cubic InScF6 [Fm-3m, #225] by PET-MAD-S 1.6 (machine-learned potential) => cell volume per atom 17.1 Å³/atom
monoclinic Li2SiS3 [Cc, #9] by DFT (r2SCAN) => cell volume per atom 19.5 Å³/atom
cubic IrCaLiH6 [F-43m, #216] by DFT (r2SCAN) => cell volume per atom 9.5 Å³/atom
Sr2ScAlO6 [Fm-3m] by DFT (LDA) => cell volume per atom 11.7 Å³/atom
monoclinic ZrBa2Li2Se4S [Cm, #8] by DFT (r2SCAN) => cell volume per atom 26.0 Å³/atom
rhombohedral Sn2AlCuO6 [R3, #146], at 16 GPa by SevenNet-0 (machine-learned potential) => cell volume per atom 10.3 Å³/atom
tetragonal Au2Nb [I4/mmm, #139] by hybrid DFT (HSE06) => cell volume per atom 17.4 Å³/atom [measured: Au2Nb (P6/mmm): volume 16.89 Å³/atom (diffraction)]
cubic Ga3AlPd4 [Im-3m, #229] by MACE-MPA-0 (machine-learned potential) => cell volume per atom 14.8 Å³/atom
SnO2 [P6322] by r2SCAN+D3(BJ) => cell volume per atom 23.7 Å³/atom [measured: SnO2 (P42/mnm): volume 11.92 Å³/atom (diffraction)]
rhombohedral HfTeF2 [R3m, #160] by PET-MAD-S 1.6 (machine-learned potential) => cell volume per atom 16.3 Å³/atom
anticotunnite Li2O, uniaxial strain ε = -0.8% along [100] by hybrid DFT (HSE06) => cell volume per atom 7.5 Å³/atom [measured: unstrained Li2O (Fm-3m): volume 8.18 Å³/atom (diffraction)]
NiPd5 [Cmmm] by EAM (force field) => cell volume per atom 14.2 Å³/atom
InAl2 [R-3m] by OFR2 => cell volume per atom 22.7 Å³/atom
orthorhombic Pb2PtCaO6 [Cmmm, #65], uniaxial strain ε = +3% along [100] by DFT (PBEsol) => cell volume per atom 14.3 Å³/atom
tetragonal CuNa4KO2Se [P4/mmm, #123] by MACE-MPA-0 (machine-learned potential) => cell volume per atom 21.9 Å³/atom
Pd2PtSn [P4/mmm], -4.5% biaxial strain in the (001) plane by rVV10 => cell volume per atom 16.3 Å³/atom
WMo5 [Cmmm] by optPBE-vdW => cell volume per atom 16.0 Å³/atom
chalcopyrite ZnSiN2 by DFT (r2SCAN) => cell volume per atom 10.2 Å³/atom
cubic Zn2AgCu [Fm-3m, #225] by PET-OMAD-S (machine-learned potential) => cell volume per atom 13.8 Å³/atom
rhombohedral Ag3Si2 [R-3m, #166] by SevenNet-l3i5 (machine-learned potential) => cell volume per atom 17.0 Å³/atom
cubic ZnCs2GeCl6 [Fm-3m, #225] by r2SCAN+SOC (remark: doubtful: the cell's symmetry or starting geometry may have kept it from a lower structure) => cell volume per atom 27.3 Å³/atom
CuSO4 [I-4] by MACE-MPA-0 (machine-learned potential) (remark: doubtful: it relaxed to a cell whose proportions differ from the given one's by over 8%) => cell volume per atom 14.4 Å³/atom [measured: CuSO4 (Pnma): volume 11.36 Å³/atom (diffraction)]
BeCa2O3 [Imm2] by mBEEF => cell volume per atom 11.8 Å³/atom
PtS2Cl2 [C2/m] by rev-vdW-DF2 => cell volume per atom 20.8 Å³/atom
rhombohedral CdMgS2 [R-3m, #166] by hybrid DFT (HSE06) => cell volume per atom 24.5 Å³/atom
orthorhombic MnNbTa [Imma, #74] by r2SCAN+rVV10 => cell volume per atom 16.0 Å³/atom
tetragonal V4TaZr3Ge4 [I4mm, #107] by DFT (r2SCAN) => cell volume per atom 16.4 Å³/atom
InBSb2 [P-4m2], -2% uniaxial strain along [100] by PET-OMat-S (machine-learned potential) => cell volume per atom 26.2 Å³/atom
cubic Zn2CuRu [Fm-3m, #225] by r2SCAN+SOC => cell volume per atom 12.9 Å³/atom
CsCl2 [I4/mmm], -1.5% uniaxial strain along [100] by DFT (r2SCAN) => cell volume per atom 39.2 Å³/atom
rhombohedral Sn2HfS6 [R-3, #148] by vdW-DF3-opt2 => cell volume per atom 22.9 Å³/atom
tetragonal Ga5AsSb4 [I-4m2, #119] by PET-OMAD-S (machine-learned potential) => cell volume per atom 27.3 Å³/atom